PBE gives BeZnS2 (space group P-4m2) a hole effective mass (harmonic mean over directions) of 0.447 m_e.
r2SCAN predicts that boron nitride (BN) (space group Fmm2) (under an applied pressure of 4 GPa) has a hole effective mass (harmonic mean over directions) of 0.908 m_e.
PBEsol predicts that BaPbW2O8 (space group I-4) has a hole effective mass (harmonic mean over directions) of 2.815 m_e, a Hill-averaged shear modulus GH of 23.71 GPa, a Hill Young's modulus EH of 63.77 GPa, a max. Γ phonon freq. (computed cell) of 910.4 cm-1, a ΔH_mix relative to PbWO4 (I41/a) and BaWO4 (I41/a) of 4.849 meV per atom and a ν_VRH of 0.345.
PBEsol gives zinc-blende ZnTe (under an applied pressure of 2 GPa) a hole effective mass (harmonic mean over directions) of 0.191 m_e, a Hill-averaged shear modulus GH of 24.66 GPa, a Hill Young's modulus EH of 65.05 GPa, a C11 of 80.72 GPa and a C12 of 49.52 GPa. In experiments on ZnTe (B3, F-43m) at ambient pressure, the C11 is 71.1 GPa (single crystal, 295 K). In experiments on ZnTe (F-43m) at ambient pressure, the shear modulus is 23.4 GPa and the Young's modulus is 61.1 GPa. In experiments on ZnTe (cubic, F-43m) at ambient pressure, the C12 is 40.9 GPa. In experiments on ZnTe (zincblende, F-43m) at ambient pressure, the hole mass is 0.6 m_e.
PBEsol predicts that wurtzite aluminum nitride (space group P6_3mc) (-2.25% biaxial strain in (0001), no Poisson relaxation) has a hole effective mass (harmonic mean over directions) of 0.791 m_e, a strain energy of 18.28 meV per atom and a ⟨σ∥⟩ (tension positive) of -12.85 GPa.
PBE+D3(BJ) gives wurtzite BeTe (space group P63mc) a hole effective mass (harmonic mean over directions) of 0.342 m_e.
PBE gives γ-CuBr (space group F-43m) a hole effective mass (harmonic mean over directions) of 0.420 m_e. In experiments on CuBr (F-43m), the hole mass is 1.4 m_e (weighted average).
PBEsol predicts that cadmium carbonate (CdCO3) (space group R-3c) (with the lattice vectors of ZnCO3) has a hole effective mass (harmonic mean over directions) of 1.401 m_e.
r2SCAN+rVV10 predicts that antiperovskite Ca3NBi (space group Pm-3m) has a hole effective mass (harmonic mean over directions) of 0.162 m_e.
GLLB-SC gives smithsonite (zinc carbonate) a hole effective mass (harmonic mean over directions) of 1.830 m_e.
PBEsol gives B4PN3 (space group Cm) a hole effective mass (harmonic mean over directions) of 0.339 m_e, a Hill-averaged shear modulus GH of 256.3 GPa, a Hill Young's modulus EH of 591.5 GPa, a max. Γ phonon freq. (computed cell) of 1080 cm-1, a ΔH_mix relative to BN (P63mc) and BP (P63mc) of 471.0 meV per atom and a ν_VRH of 0.154.
PBE predicts that defect chalcopyrite HgAl2Te4 has a hole effective mass (harmonic mean over directions) of 0.256 m_e.
TASK predicts that rock-salt LiCl (space group Fm-3m) has a hole effective mass (harmonic mean over directions) of 1.239 m_e.
PBE+D3 gives antifluorite sodium oxide (remark: doubtful) a hole effective mass (harmonic mean over directions) of 4.952 m_e.
SCAN gives InAlP2 (space group P3m1) (-3% equibiaxial strain in (0001)) a hole effective mass (harmonic mean over directions) of 0.331 m_e, a strain energy of 23.70 meV per atom and a ⟨σ∥⟩ (tension positive) of -5.666 GPa.
LAK gives NaNGeO (space group R3m) a hole effective mass (harmonic mean over directions) of 1.438 m_e.